Simulation summary

## β-tungsten trioxide in Pbcn, no. 60, -1% biaxial strain in the (001) plane
SevenNet-0 (machine-learned potential) results
mean atomic volume: 14.2 Å^3/atom
experimental value: unstrained WO3 (P21/c): volume 13.22 Å³/atom (diffraction)

## As₂O₃ (arsenic trioxide) in P4̄2₁c, no. 114
r2SCAN results
electron effective mass: 0.70 mₑ

## Ti4GaSn in P-6m2
PET-MAD-S 1.6 (machine-learned potential) results
shear modulus (VRH average): 59.10 GPa
polycrystalline Young's modulus (Hill): 151.5 GPa
C11: 210.6 GPa
C12: 107.5 GPa
C13: 45.35 GPa
C33: 226.4 GPa

## Mg₆LaSc intermetallic in P4/mmm, no. 123
PET-OMAD-S (machine-learned potential) results
shear modulus (VRH average): 19.85 GPa
polycrystalline Young's modulus (Hill): 50.61 GPa
C11: 77.52 GPa
C12: 3.88 GPa
C13: 31.63 GPa
C33: 47.66 GPa

## Ca₃Al₃Sn₂NbO₁₄ in P321, no. 150
r2SCAN0 results
calculated E_gap: 5.97 eV

## Ca₂TaZrO₆ (calcium tantalum zirconium oxide) in R3, no. 146
PBEsol results
compression modulus: 163 GPa

## La3YLu2O9 in P3m1, -2% biaxial strain in the (10-10) plane
PBEsol results
electron effective mass: 1.74 mₑ

## La₂Au₆Tl intermetallic in P3̄m1, no. 164
LDA results
heat of formation: -0.58 eV/atom

## SiAsS₃ in C2/m, no. 12
r2SCAN+rVV10 results
heat of formation: -0.48 eV/atom

## Na₂Li₂MgZnTe₄ in Cm, no. 8
PBEsol results
electron effective mass: 0.16 mₑ

## Ba₄ZnAg₂Al intermetallic in Cm, no. 8
optPBE-vdW results
remark: doubtful: it includes the strain energy of another functional's geometry
heat of formation: -0.26 eV/atom

## Sn5SSe3Te in I4mm, +1% uniaxial strain along [001]
HSE06 results
average transverse strain: -0.070 %

## FePd3Ni4 in I4/mmm
PET-OMat-S (machine-learned potential) results
C44: 106.7 GPa
νH: 0.308
longitudinal sound speed in the polycrystalline material: 5.257 km/s
speed of sound (shear waves, polycrystal): 2.769 km/s
θD^el: 394.9 K

## V₃Co₂Pt intermetallic in P4/mmm, no. 123, on the lattice of V3Rh2Pt
MS-PBEl results
density of states within about 0.2 eV of the Fermi energy: 1.168 states/eV per atom

## HfZrV₂Se₈ (hafnium zirconium vanadium selenide) in P2/m, no. 10, at 1 GPa
r2SCAN+D3(BJ) results
density of states within about 0.4 eV of the Fermi energy: 0.385 states/eV per atom
near-EF spin polarization: 66.22 %
highest spin magnetic moment among all atomic sites: 1.458 μB

## V3Rh3Co2 in Immm
N12 results
remark: doubtful: it includes the strain energy of another functional's geometry
heat of formation: -0.25 eV/atom